Simulation summary

compound, space group, system, theory, remark, result, measured
barium bismuth niobium oxide Ba2BiNbO6, C2/m, -, DFT-PBEsol, -, bulk modulus K 133 GPa, -
strontium manganese iridium arsenide SrMnIrAs2, F222, uniaxial strain ∥ [001]: +0.8%, DFT-PBEsol, -, longest Ir bond length in the first coordination shell 2.439 Å; mean ε_trans -0.254 %, -
Nb2Fe3Co intermetallic, P63/mmc, -, DFT-PBEsol, -, "near-Fermi-level density of states (DOS, window half-width ≈ 0.4 eV) 1.305 states/eV per atom; spin polarization near the Fermi level 7.40 %; largest on-site spin moment 0.959 Bohr magnetons; E_MAE (easy axis > 0) 0.012 meV/atom; Ku 0.152 MJ/m³; orbital contribution to the magnetic moment of the most magnetic element 0.026 Bohr magnetons", -
Pu2O2S, P-3m1, +2.4% uniaxial strain along [0001], DFT-PBEsol, -, average volume per atom 16.6 Å³ per atom, unstrained Pu2O2S (P-3m1): volume = 18.13 Å³/atom (diffraction)
La4PdAg3, Pmm2, -, SevenNet-l3i5 (machine-learned potential), -, ΔHf -0.42 eV atom⁻¹, -
SrIr3Ga2 intermetallic, P6/mmm, -, DFT (r2SCAN), -, ΔHf -0.56 eV atom⁻¹, -
Ru5Pt4Mn intermetallic, P4/mmm, -, MACE-MPA-0 (machine-learned potential), not the ground state, elastic stiffness c44 184.6 GPa; polycrystalline Poisson's ratio ν (Hill average) 0.281; longitudinal wave velocity of the polycrystalline aggregate 5.470 km s⁻¹; polycrystalline shear wave velocity 3.018 km s⁻¹; Debye temperature ΘD from the average sound velocity 412.7 K, -
lutetium indium gallium nitride Lu4InGaN2, P-6m2, -, DFT (r2SCAN), -, "near-Fermi-level density of states (DOS, window half-width ≈ 0.2 eV) 0.438 states/eV per atom; Voigt–Reuss–Hill shear modulus 68.51 GPa; Young's modulus (Voigt–Reuss–Hill average) 169.0 GPa; elastic stiffness c11 190.9 GPa; elastic stiffness c12 57.51 GPa; elastic stiffness c13 64.21 GPa", -
BaLi4As2, R-3m, -, DFT (LDA), doubtful: it includes the strain energy of another functional's geometry, ΔHf -0.94 eV atom⁻¹, -
B20 PtAl, P213, +0.5% uniaxial strain along [110], r2SCAN+SOC, -, theoretical Eg 0.00 eV, "unstrained PtAl (cubic chiral B20 (FeSi type), P213): band gap = 0 eV (metallic, no gap)"
chromium cobalt copper nitride CrCo2CuN, P4/mmm, -, BEEF-vdW, -, magnetic moment 0.86 μB per atom, -
ordered In0.5Sc0.5N, P-3m1, -, DFT (LDA), -, theoretical lowest direct bandgap 1.228 eV, -
Ca3 In3 O14 Si2 Ta1, P321, -, hybrid DFT (HSE06), -, mass per unit volume 4.894 g/cm3; avg. NN distance rNN 1.886 Å; a-axis length 8.320 Å; cell length c 5.240 Å; average of the 4 shortest interatomic distances from the In site 2.059 Å, -
Sr2CoZnO2Se2, P3m1, -, mBEEF, -, magnetic moment 0.38 μB per atom, -
cubic inverse perovskite Ca3GeO, -, "(001) in-plane biaxial strain of +3%, no out-of-plane cell relaxation", DFT-PBEsol, -, strain energy per atom 16.07 meV/atom; mean in-plane normal stress in the tension-positive convention 4.078 GPa, -
Cs1 Hg1 N3 O6, R3, -, TASK, -, average electron effective mass 0.38 m0, -